crystal; space group; case; method; remark; result; measured
In2Te5(II); -; -; HSE06 hybrid DFT; -; calculated least direct gap 1.58 eV; -
Bi2Ge3O9; P63/m; -; HSE06 hybrid DFT; -; calculated least direct gap 4.53 eV; -
Mg1 S1 Se1 Zn1; P3m1, no. 156; -; HSE06 hybrid DFT; -; "calculated least direct gap 3.09 eV; calculated band gap with spin-orbit coupling 2.97 eV"; -
Cu1 La1 Se1 Te1; P2_1/c, no. 14; -; HSE06 hybrid DFT; -; "calculated least direct gap 1.02 eV; calculated band gap with spin-orbit coupling 0.80 eV"; -
Li8 Nb1 O6; P-1, no. 2; -; HSE06 hybrid DFT; -; calculated least direct gap 2.03 eV; -
stillwellite-type BaBPO5; -; -; HSE06 hybrid DFT; -; calculated least direct gap 7.53 eV; -
c-BAs; -; spin-unpolarized; HSEsol; -; "calculated least direct gap 4.11 eV; density 5.32 g/cm³"; "BAs (zinc blende, F-43m): smallest direct gap 4.12 eV (300 K, spectroscopic ellipsometry); BAs (zincblende, F-43m): density 5.22 g/cm³ (300 K)"
Hg1 O7 S2; P2_1/c, no. 14; -; HSE06 hybrid DFT; -; "calculated least direct gap 4.71 eV; calculated band gap with spin-orbit coupling 4.58 eV"; -
Ag1 Cs1 O1; I4/mmm, no. 139; -; HSE06 hybrid DFT; -; calculated least direct gap 2.76 eV; -
LuGaO3; P63cm; -; HSE06 hybrid DFT; -; calculated least direct gap 4.65 eV; -
C4H6O2N4; Cmcm, no. 63; -; HSE06 hybrid DFT; -; calculated least direct gap 6.56 eV; -
Ga1 Na1 Te2; I-42d, no. 122; -; HSE06 hybrid DFT; -; calculated least direct gap 2.31 eV; -
Cs1 Dy1 O8 W2; C2/c, no. 15; -; HSE06 hybrid DFT; 4f levels left out; "calculated least direct gap 4.91 eV; calculated band gap with spin-orbit coupling 4.86 eV"; -
Ba1 Ca1 Mo1 O6 Sr1; F-43m, no. 216; -; HSE06 hybrid DFT; -; "calculated least direct gap 3.58 eV; calculated band gap with spin-orbit coupling 3.51 eV; density 5.30 g/cm³; energy above competing phases 37 meV/atom"; -
Cd1 S4 Zn3; I-42m, no. 121; -; HSE06 hybrid DFT; -; "calculated least direct gap 2.89 eV; calculated band gap with spin-orbit coupling 2.86 eV; density 4.28 g/cm³; energy above competing phases 10 meV/atom"; Cd0.25Zn0.75S (alloy, P63mc): band gap 3.2 eV (film, optical absorption)
Ir1 Sb1 Te1; P2_13, no. 198; -; HSE06 hybrid DFT; -; calculated least direct gap 1.61 eV; -
O7 Si2 Sr1 Zr1; P2_1/c, no. 14; -; HSE06 hybrid DFT; -; calculated least direct gap 6.77 eV; -
Cd3 Se4 Zn1; P-43m, no. 215; -; HSE06 hybrid DFT; -; "calculated least direct gap 1.70 eV; calculated band gap with spin-orbit coupling 1.56 eV"; -
In10 S14 Sn1; Pm, no. 6; -; HSE06 hybrid DFT; -; "calculated least direct gap 1.85 eV; calculated band gap with spin-orbit coupling 1.66 eV"; -
NaAsTeO6; P-31c; -; HSE06 hybrid DFT; -; "calculated least direct gap 4.96 eV; calculated band gap with spin-orbit coupling 4.77 eV"; -
Sr2Zn2As3; C2/m; -; HSE06 hybrid DFT; -; "calculated least direct gap 0.74 eV; calculated band gap with spin-orbit coupling 0.67 eV"; -
In2SiS; I-42d; -; HSE06+D3; -; "calculated least direct gap 1.44 eV; calculated band gap with spin-orbit coupling 1.42 eV; density 4.60 g/cm³; energy above competing phases 146 meV/atom"; -
O5 Ti2 V1; C2/c, no. 15; -; HSE06 hybrid DFT; -; "calculated least direct gap 1.39 eV; density 4.44 g/cm³; energy above competing phases 18 meV/atom"; -
Ge3 O8 Sn1; Immm, no. 71; -; HSE06 hybrid DFT; -; calculated least direct gap 3.28 eV; -